Calculated properties

crystal & space group & system & measured & theory & remark & ionization energy [eV] \\
\hline
S1 Zr1 & I4$_1$md, no. 109 & (103) slab, S termination above S1 Zr1, from the bulk band edges & - & r2SCAN meta-GGA & - & 3.82 \\
Sr6Bi2PN & P21/c & (10-1) surface, ending in Sr over Sr and Sr, from the bulk band edges & - & r2SCAN+rVV10 & - & 2.31 \\
α-B2O3 & P3121 & (01-11) surface, ending in BO2 over O, from the bulk band edges & - & r2SCAN meta-GGA & - & 8.68 \\
Al3 Cl12 Dy1 & P3$_1$12, no. 151 & (10$\bar{1}$0) slab, 2 Cl termination above 2 Al, 4 Cl, 2 Cl, Dy (out of DyCl$_2$) and 4 Cl, from the bulk band edges & - & HSE06 hybrid DFT & 4f levels left out & 9.51 \\
Co2 F2 O3 Te1 & Pnma, no. 62 & (010) slab, F termination above Co, from the bulk band edges & - & HSE06 hybrid DFT & - & 7.17 \\
La3 O6 V1 & Cmc2$_1$, no. 36 & (100) slab, half a layer of O termination above La, half a layer of O and LaVO$_2$, from the bulk band edges & - & r2SCAN+U & - & 2.86 \\
B8 La9 Na3 O27 & P$\bar{6}$2m, no. 189 & (10$\bar{1}$2) slab, O (out of O$_2$B) termination above half a layer of O, LaO, OB (out of O$_2$B) and NaLaO$_4$B$_2$, from the bulk band edges & - & HSE06 hybrid DFT & - & 6.34 \\
Hf(SeO3)2 & P21/c & (011) surface, ending in O over Se and O, from the bulk band edges & - & HSE06 hybrid DFT & - & 8.94 \\
O8 P2 Sn1 Sr1 & C2/c, no. 15 & (20$\bar{1}$) slab, half a layer of Sr termination above O, from the bulk band edges & - & r2SCAN meta-GGA & - & 7.85 \\
MgCdSe2 & R3m & (10-14) surface, ending in half a plane of MgCd over 2 Se, from the bulk band edges & - & HSE06 hybrid DFT & - & 6.77 \\
Al1 Cu1 F6 K1 & Pnma, no. 62 & (001) slab, 2 F termination above F, from the bulk band edges & - & r2SCAN meta-GGA & - & 7.51 \\
Na1 O6 Sb1 Sr3 & R$\bar{3}$c, no. 167 & (11$\bar{2}$0) slab, 2 Sr termination above 2 O, from the bulk band edges & - & HSE06 hybrid DFT & - & 4.83 \\
Ba1 O11 P2 Ta2 & R$\bar{3}$m, no. 166 & (0001) slab, half a layer of Ba termination above O, from the bulk band edges & - & r2SCAN meta-GGA & - & 5.23 \\
C$_6$H$_{10}$Cu$_2$N$_{20}$ & P2$_1$/c, no. 14 & (010) slab, H termination above NH$_2$, from the bulk band edges & - & r2SCAN+rVV10 & - & 5.38 \\
Ba2CaSnS4 & P2/m & (001) surface, ending in half a plane of BaSn over S, from the bulk band edges & - & HSE06 hybrid DFT & - & 3.08 \\
Ba2 Cr1 F1 O3 & P4/nmm, no. 129 & (001) slab, F termination above Ba, from the bulk band edges & - & r2SCAN+U & - & 2.16 \\
antifluorite Na$_2$Te & - & (111) slab, Na termination above Te, from the bulk band edges & - & r2SCAN+rVV10 & - & 4.28 \\
Ba4 O12 Ti1 Zr3 & P4/mmm, no. 123 & (001) slab, BaO termination above TiO$_2$, from the bulk band edges & - & HSE06 hybrid DFT & - & 4.08 \\
As1 Cd2 Ge2 P3 & C2, no. 5 & (11$\bar{1}$) slab, As termination above CdGe, from the bulk band edges & - & r2SCAN meta-GGA & - & 5.27 \\
Rh5 Sb5 Ta4 & I$\bar{4}$, no. 82 & (312) slab, Rh termination above Ta$_4$Rh$_3$Sb$_4$, from the bulk band edges & - & HSE06 hybrid DFT & - & 4.96 \\
Ag2TeO4 & C2/c & (001) surface, ending in half a plane of Ag over O, from the bulk band edges & - & r2SCAN meta-GGA & - & 5.89 \\
SrCl2·2H2O & C2/c & (100) surface, ending in H over Cl, from the bulk band edges & - & r2SCAN+rVV10 & - & 6.88 \\
As4 Hg1 Mg1 Sn2 & I$\bar{4}$, no. 82 & (001) slab, half a layer of As termination above MgSn, from the bulk band edges & - & r2SCAN+rVV10 & - & 5.18 \\
Ag2CuPS4 & I-4 & (101) surface, ending in half a plane of Ag over S, from the bulk band edges & - & HSE06 hybrid DFT & - & 5.84 \\
reidite (ZrSiO$_4$) & - & (001) slab, 2 O termination above ZrSi, from the bulk band edges & - & r2SCAN meta-GGA & - & 7.92 \\
Ba1 F1 O4 Ru1 & P$\bar{1}$, no. 2 & (021) slab, O termination above O, O, O and BaRuF, from the bulk band edges & - & HSE06 hybrid DFT & - & 7.54 \\
trigonal LaF$_3$ & - & (0001) slab, 3 F termination above F, from the bulk band edges & LaF3 (P-3c1): ionisation energy = 11.7 eV (film, ultraviolet photoemission threshold) & HSE06 hybrid DFT & - & 10.24 \\
Ba3P2S8 & P-3m1 & (10-10) surface, ending in half a plane of Ba over 2 S, from the bulk band edges & - & r2SCAN+rVV10 & - & 5.21 \\
antifluorite Mg$_2$C & - & (111) slab, Mg termination above C, from the bulk band edges & - & r2SCAN meta-GGA & - & 3.06 \\
As2 O9 Sr2 V1 & Cc, no. 9 & (10$\bar{1}$) slab, O termination above O and O, from the bulk band edges & - & r2SCAN+U & - & 5.86 \\
chalcopyrite CuBS$_2$ & - & (102) slab, S termination above Cu$_2$B$_2$S$_2$, from the bulk band edges & - & HSE06 hybrid DFT & - & 6.02 \\
As4 Ca3 Ge2 & P2$_1$/c, no. 14 & (10$\bar{1}$) slab, Ge termination above Ge and CaAs$_2$, from the bulk band edges & - & HSE06 hybrid DFT & - & 4.38 \\